Calculated properties

Within MACE-MPA-0 (machine-learned potential), NiIn2S4 (nickel indium sulfide) (Fd-3m) (remark: not the ground state) is found to have a volume of 20.7 Å³ per atom. Ti2PbCaO6 (P4/mmm) (at 8 GPa) was studied in DFT (PBEsol), where its volume equals 11.2 Å³ per atom. CdBa2B6O12 (R-3) (+1.5% shear strain between [1-100] and [0001]) was studied in HSE06@PBE, where its calculated bandgap energy equals 6.00 eV. In experiments on unstrained CdBa2B6O12 (R-3), the band gap is 4.59 eV (powder, UV-vis-NIR diffuse reflectance). Within DFT-LDA, Ti2P2As3Br3 (Cm) is found to have a volume of 21.2 Å³ per atom. Within MACE-MPA-0 (machine-learned potential), CoRu2Mo (P4/mmm) (on the lattice of NbRu2Co) is found to have a Voigt–Reuss–Hill shear modulus of 128.7 GPa, a Hill-averaged Young's modulus of 326.5 GPa, a second-order elastic constant C11 of 362.2 GPa, a second-order elastic constant C12 of 166.4 GPa, a second-order elastic constant C13 of 172.1 GPa and a second-order elastic constant C33 of 371.0 GPa. Cd3ZnTe4 (P-43m) was studied in PBE+D3, where its CBM effective mass equals 0.06 m₀. Within DFT-LDA, ScBN2 (R3) is found to have a hole effective mass mh* harmonically averaged over directions of 1.634 m₀. Within rev-vdW-DF2, Ti3SSe5 (P3m1) is found to have an average DOS within approximately ±0.2 eV of the Fermi level of 0.300 states/eV per atom. Within HSE06 hybrid DFT, a sheet of AlPN2 (+0.8% biaxial strain in its plane) is found to have a calculated bandgap energy of 2.60 eV. TiHfGe2 (Pmmn) was studied in PET-OMat-S (machine-learned potential), where its volume equals 17.6 Å³ per atom. Within DFT (PBE), SnPtTe4 (C2/m) is found to have a Fermi-level density of states of 0.423 states/eV per atom. Within revPBE, NaLaS2 (sodium lanthanum sulfide) (R-3m) is found to have a ΔEf of -1.88 eV atom⁻¹.